Computed values

formula; symmetry; case; expt.; method; remark; result
Mn; P4₁32; -; Mn (γ): ordered moment 2.4 μB (for Mn, antiferromagnetic); DFT-r2SCAN; -; "largest atomic magnetic moment 3.76 μ_B; saturation magnetization 0.00 T; magnitude of the spin polarisation P at the Fermi energy 0.00 %"
L12 Cu3Ag; Pm-3m; (221) surface; -; RPBE; -; surface energy γ 1.00 J m-2
Ni3TeSe; R3; -; -; r2SCAN+rVV10; -; B_0 113 GPa
Hf₃Si₂(211); P4/mbm; -; -; DFT-r2SCAN; -; surface energy γ 2.11 J m-2
vacancy-ordered double perovskite ZrCs₂Cl₆; -; -; ZrCs2Cl6 (Fm-3m): optical gap 4.77 eV (nanostructure, UV-visible absorption onset); QSGW with the vertex; -; "fundamental gap from vertex-corrected quasiparticle self-consistent GW 6.87 eV; minimum direct band gap from QSGW with vertex corrections 6.89 eV"
La3Au7Ge4; C2/m; (100) surface; -; DFT-r2SCAN; -; electron work function 3.40 eV
Zn2Ti3O8; P63mc; -; -; DFT-r2SCAN; -; r2SCAN high-frequency relative permittivity 5.25
Mn₅O₈(201); C2/m; -; -; DFT-r2SCAN; perhaps lowered by a distortion; surface energy γ 1.06 J m-2
ScInS3; I41/amd; elements: metals; -; r2SCAN+rVV10; -; minimum swap energy ΔE_swap over pairs of unlike atoms -0.06 eV
BiY₃S₆; P2₁/m; vanadium atom occupying a Bi lattice site; -; the study of a defect in HSE06 (with r2SCAN's lattice and size correction); -; "depth of the defect donor level from the conduction band edge (HSE06 hybrid functional) 1.52 eV; defect acceptor ionization energy E_A − E_V calculated with HSE06 1.10 eV; HSE06 energy separation between the deepest defect level and the nearest band edge 1.10 eV"
ScNaP₂S₆; Fdd2; -; -; r2SCAN, without spin-orbit coupling, over all directions; -; effective mass of electrons 3.21 m₀
PdCu5Ga2; P-4m2; -; -; DFT-r2SCAN; -; magnetic moment 0.00 Bohr magnetons per atom